First-principles data

compound & symmetry & case & experiment & method & mean atomic volume [A^3/atom] \\
\hline
hexagonal boron nitride & - & -2% [11$\bar{2}$0] uniaxial strain & unstrained BN (P63/mmc): volume 9.04 Å³/atom (diffraction) & GFN1-xTB (tight binding) & 9 \\
cubic lanthanum titanium trioxide & Pm$\bar{3}$m & - & volume 12.05 Å³/atom (diffraction) & GGA-PBE & 12 \\
hexagonal ordered W$_{0.5}$Mo$_{0.5}$Te$_{2}$ & P$\bar{6}$m2 & P = 1 GPa & - & rev-vdW-DF2 & 25 \\
monoclinic ordered Mo$_{0.5}$W$_{0.5}$B$_{4}$ & C2/m & +1.2% [001] uniaxial strain & - & GGA-PBEsol & 8 \\
tetragonal EuRh$_{2}$As$_{2}$ & I4/mmm & - & - & MACE-MPA-0 (machine-learned potential) & 20 \\
cubic SnZn$_{3}$Hf$_{4}$O$_{12}$ & Im$\bar{3}$ & - & - & MACE-MPA-0 (machine-learned potential) & 12 \\
orthorhombic ordered CdSe$_{0.5}$Te$_{0.5}$ & C222 & ordered, space group P$\bar{4}$m2 & - & bond-order (force field) & 31 \\
tetragonal Ba$_{3}$SnTi$_{2}$O$_{9}$ & P4/mmm & +1.6% [001] uniaxial strain & - & GGA-PBE & 14 \\
LiSbTe2 & R3m & - & - & GGA-PBE & 37 \\
Cd4SSe3 & Pmm2 & - & - & optB88-vdW & 24 \\
CaZn3O4 & I-42m & +1% uniaxial strain along [100] & - & PET-OMat-S+D3(BJ) (machine-learned potential) & 13 \\
monoclinic WPtS$_{4}$ & P2/m & P = 0.5 GPa & - & vdW-DF-cx & 18 \\
orthorhombic InVO$_{4}$ (indium vanadate) & Cmmm & - & InVO4 (Cmcm): volume 13.53 Å³/atom (diffraction) & PET-OMat-S (machine-learned potential) & 12 \\
SnPb2S3 & Immm & +4.5% biaxial strain in the (001) plane & - & GGA-PBE & 28 \\
orthorhombic TiPdGe$_{2}$ & Pmn2$_{1}$ & - & - & PET-OMat-S (machine-learned potential) & 16 \\
trigonal BaSnCO & P3m1 & P = 2 GPa & - & SevenNet-0 (machine-learned potential) & 20 \\
chalcopyrite magnesium silicon nitride & - & - & - & SevenNet-l3i5 (machine-learned potential) & 11 \\
TaNb3P4 & C2/m & - & - & GGA-PBEsol & 16 \\
tetragonal Ti$_{2}$RuAl$_{3}$ & I$\bar{4}$m2 & ε$_{biax}$ = +2.4% in the (001) plane & - & PET-OMat-S (machine-learned potential) & 16 \\
monoclinic ZrTiCo$_{2}$Si$_{4}$ & Pm & - & - & GGA-PBEsol & 13 \\
monoclinic Nb$_{3}$W$_{3}$C$_{5}$ & Cm & +2.4% [100] uniaxial strain & - & PET-OMat-S (machine-learned potential) & 12 \\
rhombohedral Li$_{2}$NbBiO$_{6}$ & R$\bar{3}$ & ε$_{biax}$ = +2.25% in the (0001) plane & - & GGA-PBE & 12 \\
MnPtNi2 & Pmmm & +0.5% uniaxial strain along [001] & - & GGA-PBE & 13 \\
orthorhombic K$_{2}$AgVSe$_{4}$ & Fddd & - & volume 28.67 Å³/atom (diffraction) & GGA-PBEsol & 28 \\
trigonal HfSnS$_{4}$ & P$\bar{3}$m1 & P = 2 GPa & - & CHGNet 0.3.0+D3(BJ) (machine-learned potential) & 21 \\
rhombohedral ordered Sn$_{0.5}$Ge$_{0.5}$ & R$\bar{3}$m & - & - & GGA-PBEsol & 29 \\
Ti3Hf2C2N3 & Cm & -1.5% biaxial strain in the (010) plane & - & SevenNet-0 (machine-learned potential) & 11 \\
orthorhombic Ta$_{2}$O$_{5}$ (tantalum pentoxide) & Cmmm & -1% [010] uniaxial strain & unstrained Ta2O5 (Pmmm): volume 12.73 Å³/atom (diffraction) & PET-OMAD-S (machine-learned potential) & 14 \\
tetragonal CoCuAl$_{2}$ & P4/mmm & P = 6 GPa & - & GGA-PBE & 12 \\
trigonal ordered Ga$_{0.75}$Al$_{0.25}$N & P3m1 & - & - & GFN1-xTB (tight binding) & 13 \\
trigonal NbMo$_{3}$C$_{2}$N$_{2}$ & P3m1 & ε$_{biax}$ = +2.4% in the (0001) plane & - & PET-MAD-S 1.6 (machine-learned potential) & 11 \\
cubic Co$_{2}$RuSi & Fm$\bar{3}$m & - & - & GGA-PBE & 12 \\